DFT results

- α-sodium metaaluminate [R-3m]: HSE06 computed band gap E_g 6.9 eV
- hexagonal antiperovskite Ba3BiN(10-10) surface: r2SCAN+rVV10 E_surf 0.6 J/m²
- cubic Laves phase ThOs2: r²SCAN theoretical density 17.86 g/cc, atomization energy per atom 7.58 eV per atom, electronic density of states at the Fermi level N(E_F) 0.757 per eV per atom
- Zr2N2Te [P-3m1]: r²SCAN mean atomic volume 17 Å^3/atom
- orthorhombic Ac2Pt intermetallic [Pnma]: r²SCAN theoretical density 9.10 g/cc, atomization energy per atom 5.11 eV per atom, electronic density of states at the Fermi level N(E_F) 0.72 per eV per atom
- tetragonal TiIr: r²SCAN formation enthalpy -0.9 eV per atom
- orthorhombic barium indium oxide BaIn2O4 [Pnma]: r2SCAN+rVV10 mean atomic volume 14 Å^3/atom; vs measured: BaIn2O4 (P21/c): volume = 14.68 Å³/atom (diffraction)
- Si: the Si(001) surface with 1 B, 1 P, 1 Si and 1 H added, structure ab4b00: PBEsol energy relative to the starting structure -2.55 eV
- tetragonal platinum lead phosphide Pt6Pb2P [I4/mmm]: r²SCAN formation enthalpy -0.2 eV per atom
- MoSe2:As (N_As = 10^17.5 cm⁻³, T_growth = 1025 °C, anion share = 0.7): r2SCAN log10 p (cm^-3) 17.25, thermal ionisation energy of the acceptor 0.103 eV, log10 of the solubility limit in cm⁻³ 19.17, supersaturation Δμ -0.464 eV
- tetragonal cesium copper zinc sulfide CsCuZnS2 [I-4m2]: r2SCAN+rVV10 mean atomic volume 22 Å^3/atom
- tetragonal barium nickel silicide BaNi2Si2 [I4/mmm]: r²SCAN magnetic moment 0.0 Bohr magnetons per atom